Calculated properties

| crystal | symmetry | case | functional | result | measured |
|---|---|---|---|---|---|
| Ti3Y4O12 | No. 148 | - | HSE06 hybrid DFT | average volume per atom 11.2 A^3/atom | - |
| lead selenide (PbSe) | No. 186 | - | r2SCAN+rVV10 | polycrystalline shear modulus in the Voigt-Reuss-Hill approximation 11.75 GPa; Hill Young's modulus EH 30.23 GPa; elastic tensor component C11 53.12 GPa; elastic tensor component C12 24.26 GPa; elastic tensor component C13 15.58 GPa | PbSe (Fm-3m): Young's modulus 64.8 GPa; PbSe (clausthalite, Fm-3m): shear modulus 25.9 GPa |
| Cd5MgSe4Te2 | P3m1 | - | SOGGA | formation energy -0.54 eV atom⁻¹ | - |
| TlNaKPO4 | No. 82 | - | DFT-LDA | calculated smallest direct gap 3.357 eV | - |
| CoNiAl12 | P-1 | -1.2% uniaxial strain along [001] | PET-OMAD-S (machine-learned potential) | average volume per atom 15.1 A^3/atom | - |
| Ni2Co2RuSi10 | No. 160 | under biaxial strain of -3.6% in the (0001) plane | MACE-MPA-0 (machine-learned potential) | E_strain 26.40 meV atom⁻¹; average of the two in-plane principal stresses (tension taken as positive) -8.452 GPa | - |
| rutile VO2 | P42/mnm | -2.4% uniaxial strain along [110] | r2SCAN meta-GGA | average volume per atom 9.6 A^3/atom | unstrained VO2 (P42/mnm): volume 9.77 Å³/atom (diffraction) |
| Ca2MgZnN | P4/mmm | - | AM05 | density of electronic states g(E) within roughly 0.2 eV on either side of the Fermi level 0.584 states/eV per atom | - |